DFT results

Crystal; Symmetry; System; Functional; Remark; Result; experiment
FeO4; C2/c; -; r2SCAN+D3(BJ); -; mean distance d_avg of the 4 nearest atoms from the Fe site 1.592 Å; -
Fe2BiAlO6; R3; uniaxial strain ∥ [0001]: +1.5%, transverse dimensions constant; DFT (PBEsol); -; "reciprocal of the direction-averaged inverse hole effective mass 1.663 mₑ; largest local magnetic moment (spin contribution) 3.660 Bohr magnetons; strain energy per atom 1.316 meV atom⁻¹; longitudinal stress in uniaxial tension (+) or compression (−) 3.018 GPa"; -
Ga3In2Sb2As3; Imm2; -; PET-OMAD-S (machine-learned potential); -; elastic Debye temperature θ_D 235.2 K; -
RuTiSr2O6; I4/m; uniaxial strain ε = +3% along [001]; SevenNet-0 (machine-learned potential); -; average volume per atom 12 A^3/atom; -
HfWO4; Pc; -; PET-OMAD-S (machine-learned potential); without LO-TO splitting; highest optical phonon frequency at Γ 698 1/cm; -
NbZrC2; R-3m; -; DFT (PBEsol); -; formation energy -0.8 eV/atom; -
Ni4CaS8; R-3m; -; PET-OMat-S (machine-learned potential); not the ground state; formation energy -0.5 eV/atom; -
copper monosulfide; P4_2/mmc; uniaxial strain ε = -1.6% along [100]; DFT (PBEsol); doubtful; longitudinal stress in uniaxial tension (+) or compression (−) -1.745 GPa; -
ZnSnSe2; -; ultrathin sheet; DFT (PBEsol); doubtful; IP 5.4 eV; -
In4Sn3Pb; I-42m; -; RPBE; -; formation energy 0.1 eV/atom; -
ordered In0.5Ga0.5Sb; P3m1; -; PET-OMat-S (machine-learned potential); -; "elastic stiffness constant C44 17.82 GPa; Poisson's ratio from the Hill-averaged bulk and shear moduli 0.273; Vickers hardness (empirical model) 3.162 GPa; longitudinal wave velocity of the polycrystalline aggregate 3.548 km s⁻¹; isotropic aggregate V_S 1.983 km s⁻¹; elastic Debye temperature θ_D 204.1 K"; -
Ta2VC3; P-3m1; -; r2SCAN meta-GGA; -; "volumetric mass density 11.87 g/cm3; average distance from each atom to its closest neighbor 2.175 Å; unit-cell parameter a 3.103 Å; unit cell dimension c 15.06 Å; mean distance d_avg of the 6 nearest atoms from the V site 2.142 Å"; -
ReTaS2Se2; P3m1; -; rev-vdW-DF2; -; density of states within about 0.2 eV of the Fermi energy 0.761 states/eV per atom; -
Mn3FeSi4; R3; +2% uniaxial strain along [0001], other dimensions held; DFT (PBE); -; magnetic moment 0.4 Bohr magnetons per atom; -
SrHfCO; R3m; -2.4% biaxial strain in the (0001) plane; PET-OMat-S (machine-learned potential); -; average volume per atom 15 A^3/atom; -
ordered ZnS0.5Se0.5; R-3m; -; MACE-MPA-0 (machine-learned potential); -; lowest Γ-point phonon frequency excluding acoustic modes (imaginary reported as negative) -68.82 1/cm; -
SrBiO2Cl; Cmcm; -; DFT (PBEsol); -; "volumetric mass density 6.186 g/cm3; average distance from each atom to its closest neighbor 2.456 Å; unit-cell parameter a 5.688 Å; cell length b 12.30 Å; unit cell dimension c 5.588 Å; mean distance d_avg of the 16 nearest atoms from the Cl site 3.530 Å"; a = 5.711, b = 12.408, c = 5.589 Å (powder X-ray diffraction, on the paper's own axes)
Al3Ga4As7; R3m; ordered, space group R3m, 43% unlike pairs; LAK; doubtful: it includes the strain energy of another functional's geometry; formation energy -0.5 eV/atom; -
VWO4; Cmmm; at 8 GPa; DFT (PBEsol); -; density of states within about 0.2 eV of the Fermi energy 0.545 states/eV per atom; -
Ga6PAs5; Cm; (001)-plane biaxial strain: -2.25%, cell clamped out of plane; DFT (PBE); -; theoretical E_gap 0.6 eV; -
2H-silicon carbide; -; uniaxial strain ε = -0.5% along [0001]; MACE-MPA-0+D3(BJ) (machine-learned potential); -; "strain energy per atom 0.507 meV atom⁻¹; longitudinal stress in uniaxial tension (+) or compression (−) -3.160 GPa"; -
ordered ZnS0.6Se0.4; R3m; shear strain of +4.5% between the [11-20] and [1-100] directions; PBE0; -; theoretical E_gap 3.2 eV; -
GaIn2AlO6; R3; -; DFT (PBE); without LO-TO splitting; highest optical phonon frequency at Γ 627 1/cm; -
ordered Cd0.5Zn0.5O; P3m1; -; DFT (PBE); -; average volume per atom 15 A^3/atom; -
ordered InAs0.4Sb0.6; R3m; -; DFT (PBE); -; average volume per atom 34 A^3/atom; -
Sb4S3SeTe2; -; ultrathin sheet, uniaxial strain of -2.4% in the sheet plane, transverse to the shortest primitive vector; DFT (PBEsol); doubtful; IP 5.2 eV; -
HfZr2Ta3N6; Pmm2; -1% biaxial strain in the (010) plane; DFT (PBE); -; average volume per atom 11 A^3/atom; -
SnGe2Se3; Cm; shear strain of +1.5% between the [001] and [010] directions; PET-OMAD-S (machine-learned potential); -; "strain energy per atom 0.130 meV atom⁻¹; shear stress component 0.134 GPa"; -
Au2SrAs2; P4/nmm; -; SCAN; doubtful: it includes the strain energy of another functional's geometry; formation energy -0.7 eV/atom; -
PdCoGe2; Pmn2_1; uniaxial strain ε = +1.5% along [100]; DFT (PBEsol); -; "unit-cell parameter a 3.453 Å; cell length b 5.457 Å; unit cell dimension c 6.071 Å; volumetric mass density 9.018 g/cm3; average distance from each atom to its closest neighbor 2.383 Å; min. Pd–1NN distance 2.376 Å"; -
wurtzite cadmium sulphide; -; -; SevenNet-l3i5 (machine-learned potential); -; bulk modulus B 53 GPa; bulk modulus 62 GPa (wurtzite, 298 K)
Ga2Au; Fm-3m; -; CHGNet 0.3.0 (machine-learned potential); -; average volume per atom 20 A^3/atom; volume 18.57 Å³/atom (diffraction)